Task: estimate the PBEsol result for CoAg in Pm-3m.
Answer: net magnetic moment 0.84 μB/atom

Q: What does PET-MAD-S 1.6 (machine-learned potential) give for MgGeN2 in R-3m (-0.8% uniaxial strain along [0001])?
A: The volume is 9.3 Å³/atom.

Task: estimate the WC result for matlockite-type SrFCl in P4/nmm.
Answer: mean electron effective mass 0.55 m_e

Experiment gives SnO2 (Pbcn) a band gap of 3.74 eV (film, optical transmission).
Q: What does LDA+U give for alpha-PbO2-type SnO2 in Pbcn?
A: The calculated band gap is 0.63 eV.

Task: estimate the PET-MAD-S 1.6 (machine-learned potential) result for Si2GeSn in P3m1 (+1.2% biaxial strain in the (10-10) plane).
Answer: energy relative to the unstrained cell 3.192 meV/atom and mean in-plane stress, positive in tension 1.669 GPa

Q: What does MACE-MPA-0 (machine-learned potential) give for ZrSnS4 in P-4m2?
A: The formation energy is -0.73 eV/atom.

Q: What does PBEsol give for Sc3AlN4 in P4/mmm (remark: without LO-TO splitting)?
A: The highest zone-center phonon frequency is 743 cm-1.

Q: What does CHGNet 0.3.0 (machine-learned potential) give for MgZnSe2 in R3m (at 4.5 GPa)?
A: The volume is 23.3 Å³/atom.